Mn2CoAl [No. 216], +1% uniaxial strain along [001] | mBJ | net magnetization: 1.97 μB/atom; vs experiment: unstrained Mn2CoAl (F-43m): saturation moment per atom = 0.5 μB (polycrystal, 5 K, SQUID magnetometry)
NaGaGeSeS3 [P1] | DFT-r2SCAN | a-axis lattice constant: 6.152 angstrom | cell length b: 6.190 angstrom | cell length c: 6.313 angstrom | calculated density: 3.217 g cm⁻³ | avg. NN distance rNN: 2.326 angstrom
LiBiOSe [No. 129], -1.5% biaxial strain in the (001) plane | DFT-r2SCAN | lowest optical-branch frequency at the BZ center (negative for an imaginary mode): 44.39 cm-1 | direction-averaged optical dielectric constant: 7.668 | static refractive index n(0) averaged over directions: 2.769
dreyerite (BVO) | DFT-HSE06 | calculated minimum direct band gap: 3.721 eV